First-principles data

DFT-PBEsol gives Ni8Co2Mn (space group No. 12) a magnetic moment of 1.03 μB/atom.
DFT-HSE06 predicts that europium hydride chloride (space group No. 129) (uniaxially strained by +0.5% along [110]) has a calculated band gap of 1.97 eV.
Experiment gives unstrained PbFe0.5Nb0.5O3 (alloy, rhombohedral perovskite, R3) an ordered moment of 0.8 μB (polycrystal, for Fe, 77 K, neutron diffraction). DFT-r2SCAN predicts that Pb2FeNbO6 (space group Fm-3m) (+2.4% uniaxial strain along [110]) (remark: not the ground state) has a maximum spin magnetic moment on a single atom of 4.137 μ_B, an E_strain of 4.596 meV/atom and a uniaxial stress σ (positive in tension) of 4.924 GPa.
DFT-HSE06 gives NiAl3S6 (space group No. 148) a calculated band gap of 0.00 eV.
Experiment gives unstrained CuAlO2 (delafossite 3R, R-3m) a hole mass of 0.6 m_e (single crystal, in the basal plane, 300 K, ARPES). DFT-HSE06 predicts that delafossite CuAlO2 (space group R-3m) (+1% uniaxial strain along [0001]) (remark: doubtful: two programs disagree under PBEsol) has a hole eff. mass (directional harmonic avg.) of 3.022 m0.
DFT-PBEsol predicts that Zn4Cd2MgTe7 (space group No. 160) (-0.75% (0001) biaxial strain) has an electron effective mass m* of 0.08 m0.
r2SCAN+rVV10 predicts that Ir2TeSeF2 (space group P3m1) (P3m1 order with 50% unlike pairs) has an average volume per atom of 17.5 Å³/atom.
DFT-PBEsol gives V5Si (space group Cmmm) (-2% biaxial strain in the (001) plane) an average volume per atom of 12.6 Å³/atom.